Sn$_2$Si$_3$ [Cm], neutral tin vacancy (V$_\text{Sn}$) (site 1 of 4), 30-atom supercell, Si-rich conditions; MACE-MPA-0 (machine-learned potential) (remark: doubtful: a label or description may not fit the structure that was computed); formation energy 0.81 eV
Li2HgSnTe4 [I-42m], Pb substituting for Sn, 1 in 4; HSE06 (remark: doubtful: it includes the strain energy of another functional's geometry); substitution energy 0.61 eV
BeZn$_2$Se$_2$Te [P3m1], (11$\bar{2}$0) surface plane, 6.0 Å thick film; r2SCAN+D3(BJ); ionization energy 5.86 eV
Pd$_5$AgZn$_4$ [P4/mmm], (1 0 1) surface plane, 11.4 Å thick film; SG4 (remark: doubtful: it includes the strain energy of another functional's geometry); surface energy per unit area 1.80 J/m^2
Hf$_2$TiInC [P2/m], substitutional sodium impurity at the hafnium site (Na$_\text{Hf}$), 1-in-12 replacement; r2SCAN; unit-cell edge length a 4.250 Å; unit-cell parameter b 4.524 Å; cell length c 4.490 Å; average nearest-neighbor distance at the 2-coordinate dopant site 2.310 Å; change in average atomic volume 0.268 %
AuCu [Pm$\bar{3}$m], substitutional platinum impurity at the gold site (Pt$_\text{Au}$), 1-in-16 replacement; HSE06; density of states within about 0.4 eV of the Fermi energy 0.226 states/eV per atom
SrLaRu$_2$Si$_2$ [P4mm], neutral silicon vacancy (V$_\text{Si}$) (site 2 of 2), 24-atom cell, μ$_i$ = μ$_i$(pure element); PBEsol; formation energy 3.73 eV
Fr2VOF5 [I4mm], (100) surface, 12.7 Å film; HSE06; ionization energy 8.73 eV
MgLaYAg [P4mm], (1 1 0) surface plane, 10.6 Å thick film; WC; work function Φ 3.35 eV
Mn$_2$GeI$_6$, neutral manganese vacancy (V$_\text{Mn}$) in a sheet, calculated in a cell of 36 atoms; r2SCAN (remark: not the ground state); thickness between the outermost atoms 3.349 Å; average displacement of first-nearest-neighbor atoms away from the defect site 0.084 Å; maximum host-atom displacement 0.174 Å
Ca6GaAl, (100) film, about 13 Å thick ({110} on the underlying tetragonal axes), with Cd for the outermost Al; HSE06; calculated electronic band gap 0.00 eV
SrBi2O6 [P-31m]; HSE06; unit-cell edge length a 5.541 Å; cell length c 5.392 Å; vs experiment: a = 5.541, c = 5.34 Å (diffraction)
Ta$_2$PtAl$_3$ [R$\bar{3}$m], neutral platinum-on-aluminum antisite defect (Pt$_\text{Al}$), calculated in a cell of 24 atoms; HSE06; density of states within about 0.4 eV of the Fermi energy 0.419 states/eV per atom
Nb$_2$VB$_6$ [R$\bar{3}$m]; SevenNet-l3i5 (machine-learned potential); bulk modulus K 297 GPa
L12 Pt3In [Pm-3m], Mg substituting for In, 1 in 8; HSE06; substitution energy -0.60 eV
MgCd2Cu [Fmmm]; HSE06; density of states within about 0.4 eV of the Fermi energy 0.239 states/eV per atom